Computed values

HSE06, with the vacuum from r2SCAN+rVV10 predicts that the (101) face of chalcopyrite silver aluminum selenide has a HSE06-calculated ionization energy (IE) of 6.29 eV and a HSE06 electron affinity of the most stable surface of 3.95 eV.

HSE06, with the vacuum from r2SCAN+rVV10 gives the (010) face of Rb<sub>2</sub>Na<sub>2</sub>In<sub>2</sub>O<sub>3</sub> (space group P-1, No. 2) a HSE06-calculated ionization energy (IE) of 1.83 eV and an electron affinity (EA) from the HSE06 hybrid functional of 0.92 eV.

HSE06, with the vacuum from r2SCAN+rVV10 predicts that the (001) face of zirconium nitride chloride (space group P4/nmm, No. 129) has a HSE06-calculated ionization energy (IE) of 8.25 eV and a HSE06 electron affinity of the most stable surface of 5.52 eV.

HSE06, with the vacuum from r2SCAN+rVV10 gives the (001) surface of TlSbF8 (space group P21) a HSE06-calculated ionization energy (IE) of 12.13 eV and an electron affinity (EA) from the HSE06 hybrid functional of 8.23 eV.

HSE06, with the vacuum from r2SCAN+rVV10 gives the (001) face of potassium chlorosulfate (space group P2<sub>1</sub>/m, No. 11) a HSE06-calculated ionization energy (IE) of 8.29 eV and an electron affinity (EA) from the HSE06 hybrid functional of 2.08 eV.

HSE06, with the vacuum from r2SCAN+rVV10 gives the (110) face of zinc-blende gallium phosphide (space group F-43m, No. 216) a HSE06-calculated ionization energy (IE) of 5.76 eV and an electron affinity (EA) from the HSE06 hybrid functional of 3.47 eV. Experimentally, it has an ionisation energy of 6.01 eV ((110) face) and an electron affinity of 3.74 eV ((110) face, photoemission ionisation energy less the band gap).

HSE06, with the vacuum from r2SCAN+rVV10 gives the (010) face of TlCuBeSe<sub>2</sub> (space group Cmme, No. 67) a HSE06-calculated ionization energy (IE) of 3.96 eV and a HSE06 electron affinity of the most stable surface of 2.38 eV.

HSE06, with the vacuum from r2SCAN+rVV10 predicts that the (0001) face of beta-hafnium nitride iodide has a HSE06-calculated ionization energy (IE) of 5.55 eV and a HSE06 electron affinity of the most stable surface of 3.79 eV.

HSE06, with the vacuum from r2SCAN+rVV10 gives the (001) face of thorium nitride iodide (space group P4/nmm, No. 129) a HSE06-calculated ionization energy (IE) of 6.46 eV and a HSE06 electron affinity of the most stable surface of 2.81 eV.

HSE06, with the vacuum from r2SCAN+rVV10 predicts that the (001) face of Y<sub>2</sub>O<sub>2</sub>(SeO<sub>3</sub>) (space group P2<sub>1</sub>/m, No. 11) has a HSE06-calculated ionization energy (IE) of 6.99 eV and an electron affinity (EA) from the HSE06 hybrid functional of 1.33 eV.

HSE06, with the vacuum from r2SCAN+rVV10 gives the (001) face of CdAl<sub>2</sub>PoTe<sub>3</sub> (space group P1, No. 1) a HSE06-calculated ionization energy (IE) of 6.34 eV and a HSE06 electron affinity of the most stable surface of 4.03 eV.

HSE06, with the vacuum from r2SCAN+rVV10 predicts that the (110) face of Ba<sub>4</sub>ZnO<sub>2</sub>N<sub>2</sub> (space group I4/mmm, No. 139) has a HSE06-calculated ionization energy (IE) of 2.83 eV and an electron affinity (EA) from the HSE06 hybrid functional of 1.49 eV.

HSE06, with the vacuum from r2SCAN+rVV10 gives the (10-10) surface of Li2PbF6 (space group P-31m) a HSE06-calculated ionization energy (IE) of 10.55 eV and an electron affinity (EA) from the HSE06 hybrid functional of 5.13 eV.

HSE06, with the vacuum from r2SCAN+rVV10 gives the (0001) surface of WN2 (space group P-6m2) a HSE06-calculated ionization energy (IE) of 6.80 eV and a HSE06 electron affinity of the most stable surface of 5.13 eV.

HSE06, with the vacuum from r2SCAN+rVV10 predicts that the (001) face of Be<sub>2</sub>InF<sub>7</sub> (space group P2<sub>1</sub>, No. 4) (against: InP) has a HSE06-calculated ionization energy (IE) of 11.87 eV and an electron affinity (EA) from the HSE06 hybrid functional of 3.53 eV.

HSE06, with the vacuum from r2SCAN+rVV10 gives the (001) surface of Hf2Br6Cl (space group C2/m) (against: TiO2) a HSE06-calculated ionization energy (IE) of 5.07 eV and an electron affinity (EA) from the HSE06 hybrid functional of 3.95 eV.

HSE06, with the vacuum from r2SCAN+rVV10 predicts that the (010) face of CuAl<sub>2</sub>Te<sub>3</sub>Cl (space group Cm, No. 8) has a HSE06-calculated ionization energy (IE) of 5.52 eV and a HSE06 electron affinity of the most stable surface of 3.40 eV.

HSE06, with the vacuum from r2SCAN+rVV10 predicts that the (100) surface of NbO(AsO4) (space group C2) has a HSE06-calculated ionization energy (IE) of 9.97 eV and a HSE06 electron affinity of the most stable surface of 5.29 eV.

HSE06, with the vacuum from r2SCAN+rVV10 gives the (0001) face of scandium oxyiodide (space group R-3m, No. 166) a HSE06-calculated ionization energy (IE) of 5.73 eV and an electron affinity (EA) from the HSE06 hybrid functional of 3.46 eV.

HSE06, with the vacuum from r2SCAN+rVV10 gives the (102) face of CuThNTe (space group P4/nmm, No. 129) a HSE06-calculated ionization energy (IE) of 4.32 eV and an electron affinity (EA) from the HSE06 hybrid functional of 2.50 eV.

HSE06, with the vacuum from r2SCAN+rVV10 gives the (0001) face of FrSbO<sub>3</sub> (space group R-3, No. 148) a HSE06-calculated ionization energy (IE) of 4.70 eV and a HSE06 electron affinity of the most stable surface of 0.36 eV.

HSE06, with the vacuum from r2SCAN+rVV10 gives the (0001) face of rosiaite (lead metaantimonate) a HSE06-calculated ionization energy (IE) of 6.09 eV and a HSE06 electron affinity of the most stable surface of 2.69 eV.

HSE06, with the vacuum from r2SCAN+rVV10 gives the (100) face of SnGeS<sub>2</sub> (space group P2<sub>1</sub>/m, No. 11) a HSE06-calculated ionization energy (IE) of 4.46 eV and a HSE06 electron affinity of the most stable surface of 3.33 eV.

HSE06, with the vacuum from r2SCAN+rVV10 predicts that the (10-14) face of TlBO<sub>3</sub> (space group R-3c, No. 167) has a HSE06-calculated ionization energy (IE) of 7.91 eV and an electron affinity (EA) from the HSE06 hybrid functional of 5.60 eV.

HSE06, with the vacuum from r2SCAN+rVV10 gives the (100) surface of CuAlS2 (space group P-4m2) (against: water) a HSE06-calculated ionization energy (IE) of 6.08 eV and an electron affinity (EA) from the HSE06 hybrid functional of 3.15 eV.

HSE06, with the vacuum from r2SCAN+rVV10 gives the (101) surface of ThTeF2 (space group P4/nmm) a HSE06-calculated ionization energy (IE) of 6.42 eV and an electron affinity (EA) from the HSE06 hybrid functional of 3.82 eV.

HSE06, with the vacuum from r2SCAN+rVV10 predicts that the (001) face of TlBi(AsO<sub>4</sub>)<sub>2</sub> (space group I-4, No. 82) has a HSE06-calculated ionization energy (IE) of 8.33 eV and an electron affinity (EA) from the HSE06 hybrid functional of 5.65 eV.

HSE06, with the vacuum from r2SCAN+rVV10 predicts that the (11-20) face of ZnThTeO<sub>6</sub> (space group P312, No. 149) has a HSE06-calculated ionization energy (IE) of 8.33 eV and an electron affinity (EA) from the HSE06 hybrid functional of 3.57 eV.

HSE06, with the vacuum from r2SCAN+rVV10 gives the (100) surface of CuAlSiSe4 (space group I-4) a HSE06-calculated ionization energy (IE) of 6.81 eV and an electron affinity (EA) from the HSE06 hybrid functional of 3.71 eV.

HSE06, with the vacuum from r2SCAN+rVV10 gives the (100) face of Rb<sub>2</sub>LiBi (space group Cmcm, No. 63) a HSE06-calculated ionization energy (IE) of 2.54 eV and an electron affinity (EA) from the HSE06 hybrid functional of 1.67 eV.

HSE06, with the vacuum from r2SCAN+rVV10 predicts that the (100) face of Pb<sub>3</sub>V<sub>2</sub>O<sub>8</sub>Cl<sub>2</sub> (space group P2/c, No. 13) has a HSE06-calculated ionization energy (IE) of 7.89 eV and a HSE06 electron affinity of the most stable surface of 6.00 eV.

HSE06, with the vacuum from r2SCAN+rVV10 predicts that the (001) face of aluminum oxychloride (space group Pmmn, No. 59) has a HSE06-calculated ionization energy (IE) of 8.86 eV and an electron affinity (EA) from the HSE06 hybrid functional of 1.60 eV.